First-principles data

Experimentally, CuTlS (P4/nmm) has a formation enthalpy of -88.31 kJ/mol (298 K, EMF of cells with a Cu+ solid electrolyte). r2SCAN predicts that CuTlS (Pnma, #62) has an enthalpy of formation of -0.36 eV per atom.
r2SCAN predicts that Tl2TeI2Cl4 (I4/m) has an enthalpy of formation of -0.79 eV per atom.
r2SCAN gives RbGeH3 (Pnma, #62) an enthalpy of formation of -0.19 eV per atom.
r2SCAN+U gives MnAsO2F (Pmn21) an enthalpy of formation of -1.88 eV per atom.
In the lab, KCaCl3 (orthorhombic, Pnma) shows a formation enthalpy of -1244.3 kJ/mol (298 K). r2SCAN gives KCaCl3 (Cmcm) an enthalpy of formation of -2.57 eV per atom.
r2SCAN gives Sr3MnFeO7 (I4mm) an enthalpy of formation of -2.56 eV per atom.
r2SCAN gives CoTa3B2 (Amm2, #38) an enthalpy of formation of -0.58 eV per atom.
r2SCAN+rVV10 predicts that Sb2C4O3 (P-3, #147) has an enthalpy of formation of -0.70 eV per atom.
r2SCAN+rVV10 predicts that BiBO3 (P63mc, #186) has an enthalpy of formation of -1.97 eV per atom.
r2SCAN gives Eu2BrClF2 (P4mm, #99) an enthalpy of formation of -3.39 eV per atom.
r2SCAN+U predicts that perovskite CoTlF3 has an enthalpy of formation of -2.21 eV per atom.
r2SCAN predicts that Co8H (Cmmm, #65) has an enthalpy of formation of 0.04 eV per atom.
r2SCAN predicts that ZnPt2Li (I4/mmm, #139) has an enthalpy of formation of -0.63 eV per atom.
PBE gives MnCuNaS2 (P3m1, #156) an enthalpy of formation of -0.69 eV per atom.
r2SCAN gives KMnCl4 (R-3) an enthalpy of formation of -1.66 eV per atom.
rev-vdW-DF2 gives CuLuPbSe3 (Cmcm, #63) an enthalpy of formation of -0.99 eV per atom.